{"compound": "LaAu2O4", "space_group": "C2/c", "method": "r²SCAN", "shear modulus G [GPa]": 40.8, "elastic modulus (E) [GPa]": 112, "lateral contraction ratio ν": 0.37, "mass density [g/cm3]": 10, "bulk modulus under hydrostatic loading [GPa]": 140, "Ranganathan–Ostoja-Starzewski anisotropy index": 0.79}
{"compound": "TaV5Mn6", "space_group": "Cmmm", "method": "r²SCAN", "shear modulus G [GPa]": 74.3, "elastic modulus (E) [GPa]": 175, "lateral contraction ratio ν": 0.18, "mass density [g/cm3]": 7.86, "bulk modulus under hydrostatic loading [GPa]": 91.5, "Ranganathan–Ostoja-Starzewski anisotropy index": 0.02}
{"compound": "Mg2FeWO6", "space_group": "P2_1/c", "method": "r2SCAN+U", "shear modulus G [GPa]": 71.5, "elastic modulus (E) [GPa]": 184, "lateral contraction ratio ν": 0.29, "mass density [g/cm3]": 6.05, "bulk modulus under hydrostatic loading [GPa]": 139, "Ranganathan–Ostoja-Starzewski anisotropy index": 0.40}
{"compound": "Hf4NiPt3", "space_group": "Pm", "method": "r²SCAN", "shear modulus G [GPa]": 53.2, "elastic modulus (E) [GPa]": 145, "lateral contraction ratio ν": 0.37, "mass density [g/cm3]": 15.6, "bulk modulus under hydrostatic loading [GPa]": 180, "Ranganathan–Ostoja-Starzewski anisotropy index": 0.82}
{"compound": "Zr2(PO4)2(SO4)", "space_group": "Cc", "method": "r²SCAN", "shear modulus G [GPa]": 32.3, "elastic modulus (E) [GPa]": 84.8, "lateral contraction ratio ν": 0.31, "mass density [g/cm3]": 2.97, "bulk modulus under hydrostatic loading [GPa]": 59.5, "Ranganathan–Ostoja-Starzewski anisotropy index": 2.4}
{"compound": "CrW2Se2S4", "space_group": "R3m", "method": "r2SCAN+rVV10", "shear modulus G [GPa]": 35.2, "elastic modulus (E) [GPa]": 86.3, "lateral contraction ratio ν": 0.23, "mass density [g/cm3]": 6.96, "bulk modulus under hydrostatic loading [GPa]": 37.5, "Ranganathan–Ostoja-Starzewski anisotropy index": 5.6}
{"compound": "ZrNiPt2", "space_group": "P4/mmm", "method": "r²SCAN", "shear modulus G [GPa]": 102, "elastic modulus (E) [GPa]": 265, "lateral contraction ratio ν": 0.30, "mass density [g/cm3]": 14.7, "bulk modulus under hydrostatic loading [GPa]": 223, "Ranganathan–Ostoja-Starzewski anisotropy index": 0.19}
{"compound": "CoNiGa2", "space_group": "Fm-3m", "method": "r²SCAN", "shear modulus G [GPa]": 77.5, "elastic modulus (E) [GPa]": 202, "lateral contraction ratio ν": 0.30, "mass density [g/cm3]": 8.94, "bulk modulus under hydrostatic loading [GPa]": 172, "Ranganathan–Ostoja-Starzewski anisotropy index": 0.82}
{"compound": "Ca2LaGe4", "space_group": "Immm", "method": "r²SCAN", "shear modulus G [GPa]": 38.7, "elastic modulus (E) [GPa]": 95.0, "lateral contraction ratio ν": 0.23, "mass density [g/cm3]": 5.00, "bulk modulus under hydrostatic loading [GPa]": 57.7, "Ranganathan–Ostoja-Starzewski anisotropy index": 0.29}
{"compound": "In2GaSn", "space_group": "P4/mmm", "method": "r²SCAN", "shear modulus G [GPa]": 4.2, "elastic modulus (E) [GPa]": 12.4, "lateral contraction ratio ν": 0.46, "mass density [g/cm3]": 7.03, "bulk modulus under hydrostatic loading [GPa]": 45.3, "Ranganathan–Ostoja-Starzewski anisotropy index": 13}
{"compound": "TaNbCAs", "space_group": "P6_3mc", "method": "r²SCAN", "shear modulus G [GPa]": 135, "elastic modulus (E) [GPa]": 337, "lateral contraction ratio ν": 0.25, "mass density [g/cm3]": 10.5, "bulk modulus under hydrostatic loading [GPa]": 223, "Ranganathan–Ostoja-Starzewski anisotropy index": 0.29}
{"compound": "Mn3Pd7", "space_group": "C2/m", "method": "r²SCAN", "shear modulus G [GPa]": 58.3, "elastic modulus (E) [GPa]": 156, "lateral contraction ratio ν": 0.33, "mass density [g/cm3]": 10.2, "bulk modulus under hydrostatic loading [GPa]": 157, "Ranganathan–Ostoja-Starzewski anisotropy index": 1.3}
{"compound": "BaFe2F7", "space_group": "P-1", "method": "r2SCAN+U", "shear modulus G [GPa]": 26.7, "elastic modulus (E) [GPa]": 69.7, "lateral contraction ratio ν": 0.31, "mass density [g/cm3]": 4.71, "bulk modulus under hydrostatic loading [GPa]": 59.9, "Ranganathan–Ostoja-Starzewski anisotropy index": 0.61}
{"compound": "Sc6Ge2Te3S", "space_group": "C2/m", "method": "r²SCAN", "shear modulus G [GPa]": 50.0, "elastic modulus (E) [GPa]": 123, "lateral contraction ratio ν": 0.23, "mass density [g/cm3]": 5.06, "bulk modulus under hydrostatic loading [GPa]": 76.0, "Ranganathan–Ostoja-Starzewski anisotropy index": 0.45}
{"compound": "CaPtZnSi2", "space_group": "I-4m2", "method": "r²SCAN", "shear modulus G [GPa]": 54.9, "elastic modulus (E) [GPa]": 142, "lateral contraction ratio ν": 0.29, "mass density [g/cm3]": 6.88, "bulk modulus under hydrostatic loading [GPa]": 110, "Ranganathan–Ostoja-Starzewski anisotropy index": 0.32}
{"compound": "gallium mononitride", "space_group": "P4_2/mnm", "observed": "GaN (P63mc): density 6.15 g/cm³ (298 K), bulk modulus 210 GPa (isotropic average of measured elastic constants); GaN (wurtzite, P63mc): shear modulus 121 GPa (single crystal, indentation), Young's modulus 287 GPa, Poisson's ratio 0.23", "method": "r²SCAN", "shear modulus G [GPa]": 94.0, "elastic modulus (E) [GPa]": 241, "lateral contraction ratio ν": 0.28, "mass density [g/cm3]": 5.84, "bulk modulus under hydrostatic loading [GPa]": 183, "Ranganathan–Ostoja-Starzewski anisotropy index": 0.14}
{"compound": "Zr4GaSi", "space_group": "I422", "method": "r²SCAN", "shear modulus G [GPa]": 78.0, "elastic modulus (E) [GPa]": 193, "lateral contraction ratio ν": 0.23, "mass density [g/cm3]": 6.44, "bulk modulus under hydrostatic loading [GPa]": 120, "Ranganathan–Ostoja-Starzewski anisotropy index": 0.24}
{"compound": "gamma-ZrNiH3", "method": "r²SCAN", "shear modulus G [GPa]": 73.5, "elastic modulus (E) [GPa]": 191, "lateral contraction ratio ν": 0.30, "mass density [g/cm3]": 6.45, "bulk modulus under hydrostatic loading [GPa]": 160, "Ranganathan–Ostoja-Starzewski anisotropy index": 0.37}
{"compound": "NaCr5Se8", "space_group": "C2/m", "method": "r²SCAN", "shear modulus G [GPa]": 28.0, "elastic modulus (E) [GPa]": 70.9, "lateral contraction ratio ν": 0.27, "mass density [g/cm3]": 5.05, "bulk modulus under hydrostatic loading [GPa]": 49.1, "Ranganathan–Ostoja-Starzewski anisotropy index": 0.54}
{"compound": "HoAuSn", "space_group": "P63mc", "method": "r²SCAN", "shear modulus G [GPa]": 47.5, "elastic modulus (E) [GPa]": 121, "lateral contraction ratio ν": 0.27, "mass density [g/cm3]": 11.5, "bulk modulus under hydrostatic loading [GPa]": 85.6, "Ranganathan–Ostoja-Starzewski anisotropy index": 0.26}
{"compound": "Mg2InGa6", "space_group": "Immm", "method": "r²SCAN", "shear modulus G [GPa]": 25.0, "elastic modulus (E) [GPa]": 65.1, "lateral contraction ratio ν": 0.30, "mass density [g/cm3]": 5.40, "bulk modulus under hydrostatic loading [GPa]": 53.6, "Ranganathan–Ostoja-Starzewski anisotropy index": 0.98}
{"compound": "La7Ta3W4O30", "space_group": "P-1", "method": "r²SCAN", "shear modulus G [GPa]": 61.1, "elastic modulus (E) [GPa]": 158, "lateral contraction ratio ν": 0.29, "mass density [g/cm3]": 7.80, "bulk modulus under hydrostatic loading [GPa]": 124, "Ranganathan–Ostoja-Starzewski anisotropy index": 0.54}
{"compound": "C14H11O4Rb", "space_group": "C2/c", "method": "r2SCAN+rVV10", "shear modulus G [GPa]": 5.6, "elastic modulus (E) [GPa]": 14.9, "lateral contraction ratio ν": 0.32, "mass density [g/cm3]": 1.79, "bulk modulus under hydrostatic loading [GPa]": 12.6, "Ranganathan–Ostoja-Starzewski anisotropy index": 4.8}
{"compound": "BaCaAu2Sn2", "space_group": "P-3m1", "method": "r²SCAN", "shear modulus G [GPa]": 32.9, "elastic modulus (E) [GPa]": 82.4, "lateral contraction ratio ν": 0.25, "mass density [g/cm3]": 8.24, "bulk modulus under hydrostatic loading [GPa]": 52.7, "Ranganathan–Ostoja-Starzewski anisotropy index": 0.55}